DFT results

DFT-PBEsol predicts that a germanium atom occupying a silicon lattice site (site 1 of 4) in Ni₃TiSi₈ in #166 (dopant: Ge, 4.17%) has a DOS within ~0.4 eV of EF of 0.396 states/eV per atom.
DFT-PBEsol gives a neutral yttrium interstitial in Au₄Pd₃Y in #12 (32-atom cell, chemical potentials of the pure elements) (remark: doubtful: a label or description may not fit the structure that was computed) a formation energy of -0.66 eV.
DFT-HSE06 gives the (010) surface of PdZn5 in Amm2 (4.2 Å film) (remark: doubtful: it includes the strain energy of another functional's geometry) a surface energy σ of 1.13 J m⁻².
As measured, Lu2O2S (P-3m1) has a band gap of 4.48 eV (powder, diffuse reflectance). DFT-HSE06 gives Lu2O2S in P-3m1 a calculated largest energy gap near the Fermi level of 4.146 eV and a calculated HOMO-LUMO energy gap ΔEHL of 4.146 eV.
r2SCAN+SOC predicts that a (100)-oriented surface of RhV in #65 (14.4 Å slab) has a DOS within ~0.2 eV of EF of 1.057 states/eV per atom.
TPSS gives a neutral O vacancy in cubic CdO2 in Pa-3 (24-atom cell) a calculated largest energy gap near the Fermi level of 1.006 eV and a calculated HOMO-LUMO energy gap ΔEHL of 1.006 eV.
vdW-DF2 gives a (11-20)-oriented surface of ZnNiY₂O₆ in #148 (8.1 Å slab) (remark: doubtful: it includes the strain energy of another functional's geometry) a surface energy σ of 0.98 J m⁻².
DFT-r2SCAN predicts that NiPd₂Co in #160 has a cell volume per atom of 13.1 Å³ per atom.
DFT-HSE06 predicts that a (010)-oriented surface of W₂K₂O₇ in #14 (6.9 Å slab) has a calculated direct band gap of 4.507 eV.
HISS gives the (010) surface of MgCd2STe2 in Imm2 (13.2 Å film) an E_vac − E_CBM of 3.70 eV.
DFT-r2SCAN gives neutral hydrogen at an interstitial site in Na₂CsP in #59 (32-atom cell, chemical potentials of the pure elements) a formation energy of 0.55 eV.
DFT-HSE06 gives the (100) surface of Li2SrGeS4 in I-42m (9.8 Å film) an E_vac − E_VBM of 7.21 eV.
DFT (LDA) predicts that a gold atom occupying a platinum lattice site in PtMn₃Nb₂ in #166 (sublattice concentration 1/4) (remark: doubtful: it includes the strain energy of another functional's geometry) has an energy of substitution of 1.36 eV.
DFT-HSE06 gives Mg₂GeSiN₄ in #82 a calculated bandgap of 4.80 eV.
PBEsol+D3 gives Sn substituting for Si in CaZnSi in P63/mmc (25% Sn) a DOS within ~0.4 eV of EF of 0.295 states/eV per atom.
DFT-PBEsol gives a (010)-oriented surface of Pd₅Fe in #65 (17.2 Å slab) a mean nearest-neighbor separation of 2.659 angstrom, a film thickness t from the outermost nuclear positions of 15.11 angstrom and a minimum atomic pair distance r_min of 2.625 angstrom.
DFT-PBEsol predicts that a neutral germanium vacancy defect in WVGeSi₃ in #38 (36-atom simulation cell) has a DOS within ~0.4 eV of EF of 0.438 states/eV per atom.
DFT-HSE06 predicts that a (100)-oriented surface of In₈Au₃Pd₂ in #65 (9.2 Å slab) (remark: doubtful) has an electron work function of 4.04 eV.
DFT-r2SCAN gives CsMgBi in P4/nmm a C13 of 9.92 GPa, a C33 of 23.47 GPa, a C44 of 6.56 GPa, a Poisson's ratio νH in the Hill approximation of 0.241, a vL (polycrystal) of 2.470 km/s and a S-wave velocity of the polycrystalline material of 1.442 km/s.
DFT-r2SCAN predicts that a neutral hafnium interstitial in FeHfScMg in #99 (32-atom cell, chemical potentials of the pure elements) (remark: doubtful: a label or description may not fit the structure that was computed) has a formation energy of 3.03 eV.
rev-vdW-DF2 predicts that a (11-20)-oriented surface of Sc₂CS in #194 (8.5 Å slab) has an E_vac − E_VBM of 4.37 eV.
BEEF-vdW gives Ca2PdAu in Fm-3m (remark: doubtful: it includes the strain energy of another functional's geometry) a ΔEf of -0.75 eV atom⁻¹.
HISS gives a (100)-oriented surface of PbSr₄S₅ in #139 (8.4 Å slab) an E_vac − E_CBM of 2.28 eV.
BEEF-vdW predicts that the (110) surface of Pd5Sn in Cmme (6.8 Å film) has an electron work function of 5.16 eV.
DFT-r2SCAN predicts that Hg₄PdZr₃ in #139 has a mass density of 11.89 g/cm^3, a mean nearest-neighbor separation of 3.068 angstrom, a lattice constant a of 6.202 angstrom, a unit cell dimension c of 8.585 angstrom, a mean Zr–neighbor distance (12 nearest neighbors) of 3.079 angstrom and a mean Pd–neighbor distance (12 nearest neighbors) of 3.079 angstrom.
DFT-r2SCAN predicts that a neutral nickel vacancy defect in Al₇Ni in #225 (64-atom supercell, Al-rich conditions) has a formation energy of 0.54 eV.
PET-OMat-S (machine-learned potential) predicts that the (101) surface of Zr3Fe2Cu in P4/mmm (8.9 Å film) has a surface energy σ of 1.93 J m⁻².
DFT-r2SCAN gives a neutral Ti vacancy in Cr2TiO4 in C2/c (28-atom cell) a net spin magnetisation per cell of 0.000 Bohr magnetons and a largest local magnetic moment (spin contribution) of 3.025 Bohr magnetons.
r2SCAN+SOC gives a neutral niobium vacancy defect (site 3 of 3) in Nb₅ZrN₆ in #187 (48-atom simulation cell) a DOS within ~0.4 eV of EF of 0.278 states/eV per atom.
PET-OMat-S+D3(BJ) (machine-learned potential) gives ZnHgMg₂S₄ in #121 a cell volume per atom of 22.3 Å³ per atom.
MS-PBEl predicts that the (111) surface of Mg6Ga2N in Fm-3m (9.9 Å film) (remark: doubtful: it includes the strain energy of another functional's geometry) has a surface energy σ of 0.74 J m⁻².
HISS gives a (10-10)-oriented surface of SnAgLu in #186 (8.0 Å slab) a DOS within ~0.2 eV of EF of 0.380 states/eV per atom.